Calculated properties

| Crystal | Symmetry | Case | Functional | Result | observed |
|---|---|---|---|---|---|
| cesium auride (CsAu) | Pm-3m | - | r2SCAN | conduction-band effective mass 0.22 mₑ | - |
| TiSi2O6 | C2 | +2% uniaxial strain along [010] | r2SCAN | volume per atom 14.6 Å³/atom | - |
| Li5AgO2S | P4/mmm | - | MACE-MPA-0 (machine-learned potential) | Hill-averaged shear modulus GH 31.64 GPa; Young's modulus (Voigt–Reuss–Hill average) 79.82 GPa; second-order elastic constant C11 95.11 GPa; second-order elastic constant C12 17.98 GPa; second-order elastic constant C13 42.35 GPa; second-order elastic constant C33 119.4 GPa | - |
| tantalum niobium carbide (TaNb2C3) | Cmmm | - | MACE-MPA-0 (machine-learned potential) | Hill-averaged shear modulus GH 192.4 GPa; Young's modulus (Voigt–Reuss–Hill average) 488.4 GPa | - |
| Mg3ZnO4 | Pm-3m | - | revPBE+D3(BJ) | volume per atom 9.6 Å³/atom | - |
| Cd5Se2Te3 | R3m | - | PET-OMAD-S (machine-learned potential) | volume per atom 31.7 Å³/atom | - |
| ferroelectric LiTaO3 | R3c | -1.2% biaxial strain in the (11-20) plane | HSE06@PBE | calculated electronic band gap 5.79 eV | unstrained LiTaO3 (R3c): band gap 4.7 eV |
| CoFe | R-3m | - | EAM (force field) | volume per atom 11.3 Å³/atom | CoFe (Pm-3m): volume 11.66 Å³/atom (diffraction) |
| K2Hg3Ge2S8 | C2 | - | PBE0@PBE | calculated electronic band gap 3.10 eV | band gap 2.7 eV (monoclinic) |
| Ta2W2Se5Te3 | P3m1 | - | PBE+D3(BJ) | unit-cell parameter a 3.407 Å; cell parameter along the c axis 26.29 Å; D_calc 9.466 g/cc; mean nearest-neighbour distance 2.634 Å; smallest first-neighbour distance of selenium 2.547 Å; longest Se–X distance (X = first-shell neighbor) 2.591 Å | - |
| Sn3GeTe3Se | R3m | -3% biaxial strain in the (0001) plane, other dimensions held | r2SCAN | strain-induced change in total energy 15.64 meV atom⁻¹; half-trace of the in-plane stress tensor (compression negative) -2.719 GPa | - |
| gallium bismuth aluminum oxide (GaBi3Al4O12) | R3 | - | PBEsol | volume per atom 10.6 Å³/atom | - |